Simulation summary

According to HSE06, Zr6Ag3Al2In (Cmmm) has a theoretical band-gap energy of 0.00 eV.
At the r2SCAN level, chalcopyrite copper aluminum disulfide (I-42d) shows a theoretical band-gap energy of 2.28 eV. When it is measured, the band gap is 3.49 eV (chalcopyrite).
At the PBEsol level, NiGe (P4/nmm) (-3% biaxial strain in the (110) plane) shows a cell volume per atom of 12.3 A^3/atom. In experiments on unstrained NiGe (Pnma), the volume is 13.40 Å³/atom (diffraction).
According to HSE06, InS2Sc (R-3m) has a ρ_calc of 4.082 g/cm3, an average nearest-neighbor distance of 2.737 Å, a unit-cell edge length a of 3.755 Å, a c-axis length of 22.38 Å and a shortest In nearest-neighbor distance of 3.163 Å.
At the HSE06 level, Ge5SSeTe3 (R3m) (remark: doubtful: two programs disagree under PBEsol) shows a cell volume per atom of 35.6 A^3/atom.
At the PBEsol level, Ba6SSe3Te2 (C2/m) shows a ΘD (elastic) of 203.3 K.
According to HSE06, AgLa (Pm-3m) (fixed MgLa cell) has a density of states N(E) averaged over approximately EF ± 0.2 eV of 0.625 states/eV per atom and a ⟨vF⟩ of 6.757 10⁵ m/s.
At the r2SCAN level, scheelite-type zirconium germanate ((100) plane strained biaxially by +0.8%) shows an energy difference ΔE with respect to the unstrained lattice of 1.561 meV atom⁻¹ and an average in-plane stress (σxx + σyy)/2 (tensile > 0) of 2.946 GPa.
According to r2SCAN, CoHfZn (Cmcm) has a lowest q = 0 optical phonon frequency ν_opt (minus sign if imaginary) of 122.0 cm-1.
According to DD-r2SCANH, calcium orthostannate (Pbam) has a theoretical band-gap energy of 5.74 eV. Measurements on Ca2SnO4 (Pbam) find a band gap of 5.05 eV.
According to HSE06, LaFe2In2B (P4/mmm) (remark: without LO-TO splitting) has a top zone-centre optical mode of 498 cm-1.
According to PBEsol, Al3Cu2Ta (P4/mmm) has a cell volume per atom of 14.0 A^3/atom.